Simulation summary

| Compound | Symmetry | Method | Remark | Result | experiment |
|---|---|---|---|---|---|
| C6H10MnN8O | P-1 | r2SCAN+rVV10 | - | net magnetic moment 0.00 μB/atom | - |
| orthorhombic titanium ruthenium oxide Ti₃RuO₈ | Immm | hybrid DFT (HSE06) | - | calculated least direct gap 1.86 eV | - |
| monoclinic Sc₄SiAsTe₂ | P2/m | DFT (r2SCAN) | - | states at the Fermi level 0.33 per eV per atom | - |
| tetragonal lead europium copper fluoride PbEuCu₂F₈ | I422 | DFT (r2SCAN) | - | formation energy -2.67 eV/atom | - |
| orthorhombic intermetallic Ba₃Ag₁₁ | Immm | DFT (r2SCAN) | - | absorption of a small sphere in water (400 to 700 nm) 34 μm²/μm³; absorption of a small sphere in water (700 to 1350 nm) 5.4 μm²/μm³ | - |
| triclinic chromium vanadium oxide CrVO₃ | P1 | r2SCAN+U | - | electron density of states mass 11 m_e; effective density of conduction states at 300 K 9.6e+20 per cm³; distance to the next conduction band of its spin 0.02 eV; hole mass 9.6 m_e; hole density of states mass 7.6 m_e; effective density of valence states at 300 K 5.3e+20 per cm³ | - |
| orthorhombic intermetallic FeIr₃ | Cmmm | DFT (r2SCAN) | - | states at Fermi level with spin-orbit coupling 0.81 per eV per atom; cohesive energy with spin-orbit coupling 6.05 eV/atom | - |
| tetragonal intermetallic Pd₈Al | I4/mmm | DFT (r2SCAN) | metallic, and in good metals electrons carry most of the heat | bulk over shear modulus 3.83; longitudinal sound speed 4.76 km/s; transverse sound speed 2.09 km/s; mean sound speed 2.36 km/s; Debye temperature 287 K; minimum lattice thermal conductivity 0.83 W/(m K) | - |
| tetragonal barium manganese iridium arsenide BaMnIrAs₂ | I4̄m2 | DFT (r2SCAN) | - | bulk modulus 73 GPa | - |
| trigonal nickel palladium iridium oxide NiPdIrO₆ | P3̄1c | hybrid DFT (HSE06) | - | sizes of the largest moments within atomic spheres (Ni) 1.67 μB; sizes of the largest moments within atomic spheres (Ir) 1.11 μB; sizes of the largest moments within atomic spheres (O) 0.18 μB | - |
| monoclinic manganese chromium fluoride MnCrF₅ | C2/c | r2SCAN+U | - | magnetisation 1.03 T | - |
| hexagonal intermetallic Zr₃Mn₂In₃ | P6̄2m | DFT (r2SCAN) | - | width of hyperbolic range 0.00 eV; mean interband ε2 from 800 to 2500 nm 37 | - |
| monoclinic UO₂(C₂O₄)·3H₂O | P2₁/c | r2SCAN+rVV10 | - | elastic constant (C11) 22.9 GPa; elastic constant (C12) 10.6 GPa; elastic constant (C13) 15.0 GPa; elastic constant (C22) 33.6 GPa; elastic constant (C23) 15.6 GPa; elastic constant (C33) 22.3 GPa | - |
| pyrite-type SiN₂ | - | DFT (r2SCAN) | - | shear modulus 369 GPa; Young's modulus 820 GPa; Poisson ratio 0.11; density 4.26 g/cm³; hydrostatic bulk modulus 352 GPa; universal anisotropy index 0.08 | bulk modulus 354 GPa |
| rhombohedral copper iron sulfide Cu₃FeS₈ | R3̄ | DFT (r2SCAN) | - | colour CIELAB (L*) 59; colour CIELAB (a*) 6; colour CIELAB (b*) -4; colour CIELAB (C*) 7 | - |
| orthorhombic FeSrOSe | Cmc2₁ | DFT (r2SCAN) | - | Neel temperature 221 K; mean field temperature 572 K; Curie Weiss temperature -445 K; magnon bandwidth 82 meV; fastest magnon speed 30 km/s; slowest magnon speed 7.0 km/s | - |
| CrFeAl2 | Fm-3m | DFT (r2SCAN) | - | formation energy -0.19 eV/atom | - |
| triclinic C₈H₉Cl₂NO₄ | P1̄ | hybrid DFT (HSE06) | - | calculated band gap 2.28 eV | - |
| Li4FeO(PO4)2 | C2/m | r2SCAN+U | - | net magnetic moment 0.25 μB/atom | - |
| YCuGa2Al | I-4m2 | DFT (r2SCAN) | - | electrons per atom (filled shells, Y 4d) 2.1; band centre from the Fermi level (filled shells, Y 4d) -2.46 eV; electrons per atom (filled shells, Cu 3d) 9.7; band centre from the Fermi level (filled shells, Cu 3d) -3.49 eV; electrons per atom (filled shells, Ga 4s) 1.0; band centre from the Fermi level (filled shells, Ga 4s) -7.45 eV | - |
| h-thulium manganite | - | r2SCAN+U | - | shear modulus 81.5 GPa; Young's modulus 212 GPa; Poisson ratio 0.30; density 7.53 g/cm³; hydrostatic bulk modulus 174 GPa; universal anisotropy index 0.41 | - |
| BiInO3 | Pcca | hybrid DFT (HSE06) | - | calculated band gap 2.55 eV | - |
| orthorhombic zirconium vanadium boride ZrV₄B₂ | Cmmm | DFT (r2SCAN) | - | absorption of a small sphere in water (400 to 700 nm) 11 μm²/μm³; absorption of a small sphere in water (700 to 1350 nm) 5.0 μm²/μm³ | - |
| KAlMo2O8 | P-3m1 | DFT (r2SCAN) | - | distance to the next valence band 0.08 eV | - |